r2SCAN+DMFT at 600 K with a fixed double counting, paramagnetic, from the conductivity under 0.5 eV predicts that Mn5Fe5Ga2 (C2/m) has a DMFT plasma frequency from the optical conductivity below 0.5 eV of 4.27 eV. DFT (r2SCAN) gives the (100) LaSiTe3 surface (P21/c, No. 14) a surface formation energy of 0.30 J/m^2. DFT (LDA) gives VMgLiO4 (Cmcm, No. 63) a mean atomic volume of 10.3 Å^3/atom. In experiments on it, the volume is 10.80 Å³/atom (293 K, diffraction). DFT (r2SCAN) predicts that Tb4C2N (C2/m) (remark: 4f levels left out) has a calculated band gap E_g of 0.00 eV. Ziman's formula (on r2SCAN's electron-phonon coupling, with PBEsol's spin-orbit correction) gives Sc5TeS5 (C2/m, No. 12) a d ln ρ_e-ph/dT at room temperature (r2SCAN, SOC-corrected where applicable) of 0.369 % per K. the Bethe-Salpeter equation (on r2SCAN's bands) predicts that Sr2Si5N8 (Cc, No. 9) has a S_1 exciton binding energy (BSE) of 0.458 eV, an exciton singlet–triplet splitting of 74.5 meV and an energy spacing from the lowest singlet exciton (S_1) to the first nondark one of 0.000 meV. r2SCAN+rVV10 gives AuSiP (R3m, No. 160) a mass density of 7.07 g/cc, a formation energy with respect to competing phases of -92 meV/atom and a cohesive energy of the solid of 4.27 eV/atom. BSE on r2SCAN predicts that ZnGeP2O8 (P3221, No. 154) (element: P) has a Bethe-Salpeter exciton binding energy E_b of the first P 1s absorption peak of -0.7 eV and a P K-edge XLD of 0.18 Mb. r2SCAN, with independent particles gives Pt5Fe2 (C2/c, No. 15) a film k at 248 nm of 2.30 and a 248 nm refractive index (RI) of the film of 1.43. r2SCAN+rVV10 predicts that Mo2V2O11 (R-3m, No. 166) has a mean atomic volume of 13.7 Å^3/atom. r2SCAN+U predicts that FeCu4La4BaO13 (P4/m, No. 83) has a G-modulus of 59 GPa and a Young's modulus (Y) of 156 GPa. hybrid DFT (HSE06) gives ZnTiNb2O8 (P2) a calculated minimum direct band gap of 4.26 eV and a calculated band gap with SOC of 4.16 eV. hybrid DFT (HSE06) gives SrSi6N8 (Imm2, No. 44) a HSE06 BTE mean free path Λ_50 at 50% thermal conductivity accumulation at room temperature of 22.3 nm, a Tr(κ_L)/3 of the isotope-pure crystal at room temperature from the phonon Boltzmann equation with HSE06 of 14.56 W/(m K) and a four-phonon scattering fraction for heat-carrying phonons at room temperature (BTE, HSE06) of 9.1 %. Boltzmann equation in PET-MAD, on a structure that the potential relaxed and DFT didn't predicts that Ba4ZrO6 (R-3c) (temperature: 300) has a MLIP-BTE fraction of phonon thermal conductivity arising from intermode tunneling at room temperature of 29.71 %, a four-phonon scattering fraction for heat-carrying phonons at room temperature (BTE, MLIP) of 13.9 %, a phonon mean free path at 50% cumulative lattice thermal conductivity at room temperature (BTE, machine-learning potential) of 3.5 nm, a lattice thermal conductivity κ_a at room temperature (Boltzmann transport, ML potential) of 1.23 W/(m K), a κ_L along b at room temperature (BTE, MLIP) of 1.23 W/(m K) and a lattice thermal conductivity κ_L in the c direction at room temperature from the phonon BTE with a machine learning interatomic potential of 1.89 W/(m K). r2SCAN, with independent particles gives ZrBi (Cmcm) (gap: HSE06, wavelength: 365, period: 100, width: 30, height: 150) a 365 nm refractive index (RI) of the film of 3.19 and a film k at 365 nm of 2.60. r2SCAN, from the Fermi surface predicts that A15 SnNb3 (Pm-3n, No. 223) has a mean intraband plasma frequency of 3.55 eV. DFT (r2SCAN) gives Zn4Hf (Imma, No. 74) a G-modulus of 47 GPa and a Young's modulus (Y) of 123 GPa. DFT (r2SCAN) gives Hf4PdAg (P4/mmm) a K_0 of 131 GPa. DD-RSH-CAM with spin-orbit coupling predicts that SnLaSbO6 (P312, No. 149) has a calculated band gap E_g of 6.60 eV. DFT (r2SCAN) gives the (0001) surface of CoAs2O6 (P-31m) (remark: may be polar) a surface formation energy of 2.02 J/m^2. r2SCAN, from the optical spectrum predicts that Al4V2Sc (I4/mmm, No. 139) has a free-carrier plasma frequency ω_p of 2.79 eV. r2SCANh predicts that beta-Zr2N2S has a magnetization M of 0.00 μ_B/atom. DFT (r2SCAN) predicts that kyawthuite (BiSbO4) has a G-modulus of 64 GPa and a Young's modulus (Y) of 159 GPa. DD-r2SCANH with spin-orbit coupling predicts that Ga4GeSb2Se (I-4, No. 82) has a lowest direct band-to-band transition energy minus band gap in DD-r2SCANH of 0.00 eV. phonons at Γ and the response to a field (r2SCAN) gives MgSbO3 (R3, No. 146) an AMSET input static dielectric constant ε_0 of 50.2 and an effective energy of the polar optical phonons of 59 meV. hybrid DFT (HSE06) gives Pb3(BO3)2 (C2/m) a calculated minimum direct band gap of 4.15 eV, a calculated band gap with SOC of 3.83 eV, a mass density of 6.95 g/cc and a formation energy with respect to competing phases of 19 meV/atom. DFT (r2SCAN) gives ZrSc6S8 (Fm-3m, No. 225) a formation energy per atom of -2.12 eV/atom. r2SCANh gives Nb2Ba2O7 (Cmcm, No. 63) (remark: without LO-TO splitting) a highest phonon wavenumber at q = 0 (without LO–TO splitting) of 884 cm^-1. r2SCAN+U gives VMg2O3 (P-3m1, No. 164) a wavenumber of the softest optical phonon of 212 cm^-1. strained cells' levels (r2SCAN, without spin-orbit coupling) gives CdAg2SiS4 (Pc, No. 7) (temperature: 600, bands: hse06, carriers: electrons, doping: 19) an electron DP constant of 5.0 eV. hybrid DFT (HSE06) predicts that ZnS (R3m) has a calculated minimum direct band gap of 3.38 eV. In experiments on ZnS (zincblende, F-43m), the band gap is 3.7 eV (300 K). hybrid DFT (HSE06) gives Hg3BeSe4 (I-42m) a calculated band gap E_g of 0.76 eV.